Calculated properties

According to PET-OMAD-S (machine-learned potential), ScInAl2N4 (P3m1) has a bulk modulus K of 162 GPa.

According to PET-OMat-S (machine-learned potential), W$_2$CSi (R$\bar{3}$m) has an elastic constant C$_{11}$ of 288.8 GPa, an elastic constant C$_{12}$ of 169.8 GPa, an elastic constant C$_{13}$ of 221.9 GPa, an elastic constant C$_{33}$ of 348.4 GPa and an elastic constant C$_{44}$ of 11.68 GPa.

According to SevenNet-0 (machine-learned potential), VZn$_3$ (Pm$\bar{3}$m) ((001) plane strained biaxially by -4.5%, remaining dimensions unchanged) (remark: without LO-TO splitting) has a highest optical phonon frequency at Γ of 260 cm^-1.

At the MACE-MPA-0 (machine-learned potential) level, Ag$_3$AsO$_4$ (P$\bar{4}$3n) (remark: without LO-TO splitting) shows a highest optical phonon frequency at Γ of 701 cm^-1.

According to HSE06@PBE, layered hexagonal AlN ((10$\bar{1}$0) plane strained biaxially by +1.5%, remaining dimensions unchanged) has a calculated VBM–CBM gap of 4.24 eV. In experiments on unstrained AlN (wurtzite, P63mc), the band gap is 6.02 eV (298 K).

According to MACE-MPA-0 (machine-learned potential), TiCr$_3$O$_6$ (R3) ([1$\bar{1}$00] axis strained uniaxially by +2%) has a volume of 10.7 A^3/atom.

According to HSE06@PBE, Ge$_5$SSe$_2$Te$_2$ (Cm) has a calculated VBM–CBM gap of 0.51 eV.

According to PET-OMat-S (machine-learned potential), orthorhombic ZnSnN$_2$ (Pna2$_1$) has a volume of 13.9 A^3/atom.

According to PBE+D3(BJ), cubic LaAlO$_3$ (Pm$\bar{3}$m) ((001) plane strained biaxially by +1%, remaining dimensions unchanged) has an E$_{strained}$ − E$_{unstrained}$ of 2.970 meV/atom and an average of the two in-plane principal stresses (tension taken as positive) of 4.519 GPa.

At the rev-vdW-DF2 level, NaCl shows a volume of 22.3 A^3/atom. Measurements on it find a volume of 22.19 Å³/atom (diffraction).

At the HSE06@PBE level, ordered WS$_{1.75}$Se$_{0.25}$ (P3m1) ([11$\bar{2}$0] axis strained uniaxially by -3%) shows a calculated VBM–CBM gap of 1.35 eV.

At the PBEsol level, hexagonal TaSi$_2$ shows a crystallographic density D$_x$ of 9.185 g/cm³, an average nearest-neighbour interatomic distance of 2.564 Å, an a-axis lattice constant of 4.762 Å, a unit-cell edge length c of 6.549 Å and a minimum nearest-neighbour distance for Ta of 2.597 Å. In the lab, it shows a density of 9.14 g/cm³ (given as specific gravity) and a = 4.773, c = 6.552 Å (CrSi2 type).

According to GFN1-xTB (tight binding), CSi7 (P-4m2) has an elastic constant C$_{44}$ of 66.92 GPa, a Poisson's ratio (Voigt–Reuss–Hill average) of 0.287, an empirical Vickers hardness estimate of 7.971 GPa, a polycrystalline longitudinal sound velocity of 8.767 km/s, a polycrystalline transverse sound velocity of 4.791 km/s and a Debye characteristic temperature from elastic data of 597.9 K.

According to LDA (VWN), ordered MnHg$_{0.5}$Cd$_{0.5}$ (Fm$\bar{3}$m) has an electronic DOS in a window of about ±0.2 eV centered on the Fermi energy of 0.614 states/eV per atom, an average band velocity magnitude at E$_F$ of 3.807 10⁵ m/s and a largest atomic spin magnetic moment of 3.745 μB.

At the r²SCAN level, MnFeCo$_2$Ni$_4$ (Pmm2) shows an electronic DOS in a window of about ±0.2 eV centered on the Fermi energy of 0.679 states/eV per atom, a spin polarization P close to the Fermi level of -58.77 % and a largest atomic spin magnetic moment of 3.484 μB.

According to PBE, Ga$_2$AlSbAs$_2$ (Imm2) (remark: doubtful: the gap is so narrow that the bands may be inverted) has a direction-averaged hole mass m$_h$ (harmonic mean) of 0.054 m₀.

According to PBEsol, LiCo$_3$O$_6$ (C2/m) ((001)-plane biaxial strain: -2%) has a calculated VBM–CBM gap of 0.00 eV.

According to MS2, Nb2W2S7Se (P3m1) (remark: doubtful: it includes the strain energy of another functional's geometry) has a formation energy from the elements of -0.92 eV per atom.

According to PBE, GaSbP$_2$ (P$\bar{4}$m2) has an electronic DOS in a window of about ±0.2 eV centered on the Fermi energy of 0.456 states/eV per atom and an average band velocity magnitude at E$_F$ of 5.142 10⁵ m/s.

According to PBE, MgZnHf$_2$O$_6$ (R3) has an average electron effective mass of 0.44 m₀.

At the MACE-MPA-0 (machine-learned potential) level, WZ InAs shows a volume of 29.7 A^3/atom. When InAs (F-43m) is measured, the volume is 27.79 Å³/atom (diffraction).

At the AM05 level, Sc$_2$InGaSe$_6$ (P$\bar{3}$m1) (remark: without LO-TO splitting) shows a highest optical phonon frequency at Γ of 319 cm^-1.

At the PET-MAD-S 1.6 (machine-learned potential) level, VZrTi$_2$Si$_8$ (Amm2) (remark: without LO-TO splitting) shows a highest optical phonon frequency at Γ of 477 cm^-1.

According to PBEsol, LaRh$_3$ (R$\bar{3}$m) (at a pressure of 12 GPa) has a volume of 16.5 A^3/atom. As measured, LaRh3 (R-3m) at ambient pressure has a volume of 18.06 Å³/atom (diffraction).

According to r²SCAN, SrCaHf2O6 (P4mm) has an average electron effective mass of 0.61 m₀.

According to PBEsol, ordered Hf$_{0.25}$Ti$_{0.75}$O$_2$ (P$\bar{4}$m2) has a volume of 10.0 A^3/atom.

According to PET-OMat-S (machine-learned potential), Al3PAs2 (P3m1) has a bulk modulus K of 72 GPa.

At the MACE-MPA-0 (machine-learned potential) level, ordered In$_{0.75}$Ga$_{0.25}$P (Amm2) (C2 configuration) shows a formation energy from the elements of -0.26 eV per atom.

According to BLYP, TaVO5 (Pm) (remark: doubtful: it includes the strain energy of another functional's geometry) has a formation energy from the elements of -2.67 eV per atom.

At the PBE level, ZnCdRh$_4$O$_8$ (F$\bar{4}$3m) shows a calculated VBM–CBM gap of 0.75 eV.

According to PBEsol, cubic Pb$_2$ScNbO$_6$ has an average electron effective mass of 0.27 m₀.

According to PBE, GaBO$_2$S (Ima2) (remark: doubtful: it includes the strain energy of another functional's geometry) has a formation energy from the elements of -1.48 eV per atom.